compound, space group, case, theory, remark, result, measured
Li2NbO6Sb, "R-3, No. 148", -, WC, -, volume 10.8 A^3/atom, -
CsPbCl3, Pnma, -, PET-OMAD-S+D3(BJ) (machine-learned potential), -, enthalpy of formation -1.64 eV atom⁻¹, -
FeSn2W, "P21, No. 4", +2.4% isotropic strain within the (010) plane, PET-OMat-S (machine-learned potential), -, strain energy per atom 10.98 meV/atom; direction-averaged in-plane stress σip (positive for tension) 3.918 GPa, -
GdIr4Sn6, "I-42m, No. 121", -, PBE+U, -, unit-cell parameter a 7.043 Å; lattice constant c 9.776 Å, -
HfO8TiZr2, "P-4m2, No. 115", pressurized to 4 GPa, DFT-r2SCAN, -, computed bandgap 2.73 eV, -
C3Si5, "P-43m, No. 215", +1.5% isotropic strain within the (001) plane, DFT-PBE, -, strain energy per atom 4.867 meV/atom; direction-averaged in-plane stress σip (positive for tension) 4.385 GPa, -
Ga4Mn, "Im-3m, No. 229", +2.4% biaxial (001) strain at constant perpendicular cell length, DFT-r2SCAN, -, maximum site-projected spin moment 2.125 μB; direction-averaged in-plane stress σip (positive for tension) 4.538 GPa, "unstrained Ga4Mn (cubic PtHg4 type, Im-3m): ordered moment 0.8 μB (for Mn, 1.5 K, neutron powder diffraction)"
AuPt2, "P-3m1, No. 164", -, DFT-PBE, -, electronic DOS in a window of about ±0.2 eV centered on the Fermi energy 1.215 states/eV per atom; average band velocity magnitude at EF 3.966 10⁵ m/s, -
ClFeO, -, isolated sheet, DFT-PBE, not the ground state, electronic DOS in a window of about ±0.2 eV centered on the Fermi energy 0.933 states/eV per atom; electron spin polarization in an energy window around EF -46.53 %; maximum site-projected spin moment 3.396 μB, -
Sn4ZrS2Se8, P-3m1, at 6 GPa, DFT-PBE, -, computed bandgap 0.00 eV, -
GaInSb2, "P3m1, No. 156", -, DFT-PBE, without LO-TO splitting, top zone-centre optical mode 195 cm⁻¹, -
MoTa3, "P2/m, No. 10", same cell size and shape as W3Mo, DFT-PBEsol, -, avg. NN distance rNN 2.707 Å; avg. NN distance at the Ta site (8 neighbors) 2.731 Å, -
TiCuSb, P63/mmc, on the lattice of TiCuBi, DFT-PBE, doubtful, total magnetic moment per atom 0.00 μB per atom, -
AlIn2P2Sb, "Imm2, No. 44", +0.75% isotropic strain within the (100) plane, r2SCAN+SOC, -, computed lowest direct band-gap energy E_dir 0.583 eV, -
Rh5Ti3, "Pbam, No. 55", +1.12% [100]/[001] shear strain, DFT-r2SCAN, -, computed bandgap 0.00 eV, -
F12PdPtRb4, "R-3m, No. 166", pressurized to 3 GPa, HSE06@PBE, -, computed lowest direct band-gap energy E_dir 3.752 eV, -
S6SnTaTi, "P3m1, No. 156", -, DFT-r2SCAN, -, electronic DOS in a window of about ±0.2 eV centered on the Fermi energy 0.270 states/eV per atom, -
SeSn4Te3, "P4/mmm, No. 123", -4.5% isotropic strain within the (001) plane, PET-OMat-S (machine-learned potential), without LO-TO splitting, top zone-centre optical mode 105 cm⁻¹, -
AuIn, "P-3m1, No. 164", -, revPBE, doubtful, average band velocity magnitude at EF 8.602 10⁵ m/s, -
Pt3S4Se2, "P-3m1, No. 164", same cell size and shape as Ge3S4Se2, HSEsol, -, computed bandgap 1.46 eV, -
MnTe2, "Pa-3, No. 205", same cell size and shape as RuTe2, DFT-PBE, doubtful, electronic DOS in a window of about ±0.4 eV centered on the Fermi energy 0.880 states/eV per atom, -
FH2La, "P6/mmm, No. 191", -, DFT (LDA), -, enthalpy of formation -1.72 eV atom⁻¹, -
Cl4CuGa, "Cmmm, No. 65", -, GW (G₀W₀@PBEsol), -, computed lowest direct band-gap energy E_dir 1.061 eV, -
AlCWZr, "P-6m2, No. 187", -, WC+SOC, -, electronic DOS in a window of about ±0.4 eV centered on the Fermi energy 0.519 states/eV per atom, -